{"compound": "RbZn4As3", "space_group": "#123", "system": "(001) in-plane biaxial strain of +0.5%", "experiment": "unstrained RbZn4As3 (P4/mmm): band gap 0.58 eV (polycrystal, Arrhenius fit of intrinsic resistivity above 595 K)", "method": "HSE06", "computed energy band gap [eV]": 0.58}
{"compound": "barium zinc oxide", "space_group": "#152", "method": "DSH", "computed energy band gap [eV]": 5.14}
{"compound": "Cs2KYBr6", "space_group": "#123", "system": "P4/mmm-ordered, unlike-pair fraction 67%", "method": "HSE06", "computed energy band gap [eV]": 4.76}
{"compound": "Np2Rh2In", "space_group": "#127", "method": "HSE06", "computed energy band gap [eV]": 0.00}
{"compound": "NaAg2VS3Se", "space_group": "#8", "method": "r2SCAN0", "computed energy band gap [eV]": 2.47}
{"compound": "Cu2HgSnS4", "space_group": "#39", "experiment": "Cu2HgSnS4 (I-42m): band gap 0.83 eV (powder, UV/Vis/NIR diffuse reflectance)", "method": "r²SCAN", "computed energy band gap [eV]": 0.00}
{"compound": "CH3N3O2Se", "space_group": "#2", "method": "TM", "computed energy band gap [eV]": 3.84}
{"compound": "BaCoO2H", "space_group": "#123", "method": "sX-LDA", "computed energy band gap [eV]": 0.00}
{"compound": "HfRuGa2", "space_group": "#63", "system": "using the HfCoGa2 cell parameters", "method": "r2SCAN+rVV10", "computed energy band gap [eV]": 0.00}
{"compound": "triiron silicide", "space_group": "#225", "system": "+2.4% [001] uniaxial strain, lateral dimensions fixed", "experiment": "unstrained Fe3Si (Fm-3m): band gap 0 eV (metallic, no gap)", "method": "HSE06", "computed energy band gap [eV]": 0.00}
{"compound": "ZrCrSe4", "space_group": "#10", "method": "rev-vdW-DF2", "computed energy band gap [eV]": 0.00}
{"compound": "ordered SrAuAs0.5Sb0.5", "space_group": "#156", "system": "using the Ca2Au2AsSb cell parameters", "method": "r²SCAN", "computed energy band gap [eV]": 0.00}
{"compound": "C8H8OSe2", "space_group": "#2", "system": "pressurized to 2 GPa", "method": "r2SCAN+D3(BJ)", "computed energy band gap [eV]": 1.79}
{"compound": "Pt3Si", "space_group": "#12", "system": "(001) in-plane biaxial strain of +1.5%", "method": "HSE06", "computed energy band gap [eV]": 0.00}
{"compound": "ScTaPt4Ga2", "space_group": "#187", "system": "pressurized to 9 GPa", "method": "MS0", "computed energy band gap [eV]": 0.00}
{"compound": "Mg2ZnBN3", "space_group": "#194", "method": "PBEsol", "computed energy band gap [eV]": 0.88}